Simulation summary

formula; space group; system; theory; remark; volume [Å³/atom]; lab value
Pb₃HgSe₄; R3̄m, no. 166; -; MACE-MPA-0 (machine-learned potential); -; 28.5; -
α′-Ag₃In; Pm3̄m, no. 221; -; rVV10; -; 19.4; volume = 17.79 Å³/atom (diffraction)
ilmenite-type magnesium metastannate; R3̄, no. 148; -; PBEsol; -; 11.3; -
TiWSn₄; Fdd2, no. 43; +3% equibiaxial strain in (001); PBE; -; 22.9; -
Na2Ba3Sr3; R3m; -; AM05; -; 50.9; -
La2Co2Sn; Cmce; -; PBE; -; 22.1; -
ordered NbAs₀.₅P₀.₅; Imm2, no. 44; -; PBE; -; 16.8; -
TaNi₃Cu₃Ga; Pmmm, no. 47; uniaxial [100] strain of -2.4%; PBE; -; 12.6; -
AgIn; P4/mmm, no. 123; -; revPBE+D3(BJ); -; 19.6; -
Li₂InSn; Fm3̄m, no. 225; under 4 GPa pressure; PBEsol; -; 17.5; -
HgZn₂S₃; P3m1, no. 156; -0.5% equibiaxial strain in (0001); r2SCAN; -; 21.5; -
In4Al2B2Sb3As5; C2; -; r2SCAN; -; 25.0; -
CoNiGeSi; P4mm, no. 99; -; LDA; -; 11.6; -
WSSe; Cm, no. 8; -; GFN1-xTB (tight binding); -; 17.8; -
Sn₂AsF; Pmn2₁, no. 31; -; rev-vdW-DF2; -; 25.4; -
Co (cobalt); Fd3̄m, no. 227; -; LDA; -; 10.5; Co (Fm-3m): volume = 11.17 Å³/atom (diffraction)
ordered HgSe₀.₈Te₀.₂; I4̄m2, no. 119; uniaxial [100] strain of +1%; Stillinger-Weber (force field); -; 29.3; -
FeRu; P4/mmm, no. 123; uniaxial [100] strain of +1%; PBE; doubtful; 12.2; -
GaCrP; P6̄2m, no. 189; uniaxial [11̄00] strain of +0.8%; MACE-MPA-0 (machine-learned potential); -; 13.5; -
P-gold monobromide; -; +2.4% equibiaxial strain in (001); PBE+D3(BJ); -; 27.7; unstrained AuBr (P42/ncm): volume = 28.02 Å³/atom (diffraction)
Mn₂Fe₃Pt₃; Pmm2, no. 25; -; PBEsol; doubtful; 12.6; -
TiMoAl₆; P4/mmm, no. 123; -; EAM (force field); doubtful: it relaxed to a cell whose proportions differ from the given one's by over 8%; 17.0; -
Ce₄Se₃O₄; Amm2, no. 38; -; PBEsol; -; 18.3; volume = 20.32 Å³/atom (293 K, diffraction)
ordered Mg₀.₇₅Cd₀.₂₅F₂; Cmmm, no. 65; uniaxial [100] strain of +1.5%; PBEsol; -; 12.1; -